{"formula": "RbMgAuS2", "sg": "Cmme", "xc": "DFT-HSE06", "computed minimum direct band gap [eV]": 3.087}
{"formula": "PB3O6", "sg": "C2", "xc": "DFT (LDA)", "computed minimum direct band gap [eV]": 4.785}
{"formula": "RbAlSi", "sg": "P6_3/mmc", "xc": "rMGGAC", "computed minimum direct band gap [eV]": 1.143}
{"formula": "CsAuCdSe2", "sg": "Cmme", "case": "+1.5% biaxial strain in the (001) plane, other dimensions held", "xc": "DFT-HSE06", "computed minimum direct band gap [eV]": 3.137}
{"formula": "RbC2N2Br", "sg": "C2/m", "case": "-2.25% biaxial strain in the (001) plane", "xc": "GW (G0W0@HSE06)", "computed minimum direct band gap [eV]": 8.787}
{"formula": "Pb3Ge3S2Se2Te2", "sg": "Cm", "xc": "GW (G0W0@r²SCAN)", "computed minimum direct band gap [eV]": 0.979}
{"formula": "V2MoO8", "sg": "Cmm2", "case": "+2% uniaxial strain along [100], other dimensions held", "xc": "DFT-PBEsol", "computed minimum direct band gap [eV]": 1.234}
{"formula": "GeAsSe", "sg": "Pnna", "case": "+3% biaxial strain in the (001) plane, other dimensions held", "xc": "r²SCAN+D3(BJ)-ATM", "computed minimum direct band gap [eV]": 1.725}
{"formula": "H2SeCl", "sg": "P1", "case": "at 4 GPa", "xc": "TASK", "computed minimum direct band gap [eV]": 3.210}
{"formula": "gamma′-gallium(II) selenide", "case": "-4.5% biaxial strain in the (0001) plane", "xc": "HSEsol", "computed minimum direct band gap [eV]": 2.864, "measured": "unstrained GaSe (mixed γ-ε): smallest direct gap 2.13 eV (single crystal, 1.5 K, at zone centre, mixed γ-ε stacking, exciton series fit)"}
{"formula": "K2CdSnS4", "sg": "C2", "xc": "RS-DDH", "computed minimum direct band gap [eV]": 3.570}
{"formula": "yttrium mononitride", "sg": "P6_3/mmc", "xc": "WC", "computed minimum direct band gap [eV]": 0.854, "measured": "YN (Fm-3m): smallest direct gap 1.45 eV (powder, optical absorption edge)"}